DFT results

* rhombohedral Al4C3 (R-3m), +3.6% biaxial strain in the (11-20) plane, other dimensions held: SevenNet-l3i5 (machine-learned potential) (remark: without LO-TO splitting) highest zone-center phonon 724 cm⁻¹; vs experiment: Al4C3 (R-3m): highest zone-centre phonon 864 cm⁻¹ (the highest of six Raman-active modes, at room temperature, by Raman spectroscopy, on a powder)
* InNa₂BC₂ (P6̄m2): DFT-PBEsol lattice constant c 8.816 Å
* rhombohedral lanthanum aluminate, 9 GPa: BLYP calculated band gap 4.12 eV; vs experiment: LaAlO3 (R-3c) at ambient pressure: band gap 5.6 eV (single crystal, optical measurement)
* Zr₂Ca₂Se₃Te₃ (Amm2): PET-OMat-S (machine-learned potential) lowest optical phonon at the zone centre (negative if imaginary) -62.47 cm⁻¹
* MoWS₄ (P6̄m2), +1.2% (0001) biaxial strain: DFT-r2SCAN hole mass (harmonic mean over directions) 0.604 m_e
* Ni₂CoMnB₄ (Pm): SevenNet-l3i5 (machine-learned potential) formation energy -0.33 eV per atom
* SnZrSr₂O₆ (C2/m), +1.5% (001) biaxial strain: DFT-PBE lattice constant a 10.22 Å, lattice constant b 5.919 Å, lattice constant c 5.834 Å, density 5.606 g/cm³, mean distance to the nearest neighbour 2.190 Å, shortest distance from Sn to its first shell of neighbours 2.101 Å
* Hf2RuTiO8 (C222): DFT-r2SCAN (remark: doubtful: it includes the strain energy of another functional's geometry) formation energy -2.89 eV per atom
* Ag₂EuTe₂ (Pnma): PBE+U lattice constant a 11.01 Å, lattice constant b 4.577 Å, lattice constant c 11.51 Å
* PbSi₅Ge₆ (P3m1): RPBE volume 24.7 Å³ per atom
* GeSi₃C₃Sn (C2), +4.5% (001) biaxial strain: SCAN electron effective mass 0.22 electron masses
* Nb3Fe3Ga2C2 (P-4m2): DFT-PBE density 7.456 g/cm³, mean distance to the nearest neighbour 2.168 Å, lattice constant a 4.095 Å, lattice constant c 8.098 Å, mean distance from the Nb site to its 2 nearest neighbours 2.075 Å
* zinc-blende mercury selenide, +4.5% (001) biaxial strain: DFT-r2SCAN (remark: without LO-TO splitting) highest zone-center phonon 115 cm⁻¹; vs experiment: unstrained HgSe (F-43m): highest zone-centre phonon 133 cm⁻¹ (90 K, Raman scattering)
* GaInAu₄ (C2): DFT-PBEsol density 14.79 g/cm³, mean distance to the nearest neighbour 2.650 Å, lattice constant a 8.137 Å, lattice constant b 4.992 Å, lattice constant c 6.678 Å, β of the conventional cell 126.4 °
* ZnMgO₂ (Cm), +1% (010) biaxial strain: DFT (LDA) volume 11.7 Å³ per atom
* Ga2InN3 (Immm): DFT-PBE shear modulus (Hill average) 109.1 GPa, Young's modulus (Hill average) 273.5 GPa, Poisson's ratio (Hill average) 0.253, longitudinal speed of sound in a polycrystal 6.628 km/s, transverse speed of sound in a polycrystal 3.813 km/s
* nickel antimony sulfide (NiSbS) (P2₁3), +0.8% (001) biaxial strain: DFT-PBE density of states within about 0.4 eV of the Fermi level 0.450 states/eV per atom
* CoAuAg2 (Pmm2), no spin: DFT (LDA) (remark: doubtful) density of states within about 0.4 eV of the Fermi level 1.198 states/eV per atom
* TiSn2S6, sheet, +1.5% biaxial strain in its plane: DFT-PBE (remark: doubtful) electron effective mass 0.92 electron masses
* ZnMgSi₂N₄ (Pc), 5 GPa: r²SCAN+rVV10 hole mass (harmonic mean over directions) 1.117 m_e
* AlFeLa₂O₆ (R3̄): DFT-PBEsol density 7.026 g/cm³, mean distance to the nearest neighbour 2.007 Å, lattice constant a 5.363 Å, lattice constant c 13.00 Å, mean distance from the La site to its 6 nearest neighbours 2.567 Å
* SnSi₄C₅ (P3m1), +0.75% (0001) biaxial strain: GLLB-SC calculated band gap 1.91 eV
* Ba2TiVS6 (P-3m1), +2% biaxial strain in the (0001) plane: SevenNet-0 (machine-learned potential) volume 23.9 Å³ per atom
* PbGe₄S₅ (I4/mmm): DFT-PBEsol density 5.264 g/cm³, mean distance to the nearest neighbour 2.558 Å, lattice constant a 3.886 Å, lattice constant c 27.50 Å, mean distance from the Ge site to its 6 nearest neighbours 2.732 Å
* VReS4, sheet, +1.5% uniaxial strain along a shortest lattice vector: DFT-HSE06 electron affinity 4.52 eV
* breithauptite (nickel antimonide) (P6₃/mmc): PW91 volume 17.6 Å³ per atom; vs experiment: volume 17.28 Å³/atom (diffraction)
* SnGeSi₄N₈ (Pm): GFN1-xTB (tight binding) hole mass (harmonic mean over directions) 2.151 m_e
* Sn₆In₃PdAu₂ (Cm): MACE-MPA-0 (machine-learned potential) formation energy -0.10 eV per atom
* CoCs₃Br₅ (I4/mcm): SevenNet-0 (machine-learned potential) volume 41.5 Å³ per atom; vs experiment: volume 37.39 Å³/atom (diffraction)
* SnGe₂Si₅ (P3m1), +1.6% equibiaxial strain in (0001), other strain components zero: DFT-r2SCAN mean distance to the nearest neighbour 2.424 Å, shortest distance from Ge to its first shell of neighbours 2.448 Å, longest distance from Ge to its first shell of neighbours 2.554 Å
* chromium diselenide (CrSe₂), 2D sheet, +1% in-plane uniaxial strain perpendicular to the shortest lattice vector: SevenNet-l3i5 (machine-learned potential) energy relative to the unstrained cell 0.301 meV/atom, uniaxial stress, positive in tension 0.284 N/m
* CuZnTlSb2 (Pmmm): DFT-PBE formation energy 0.16 eV per atom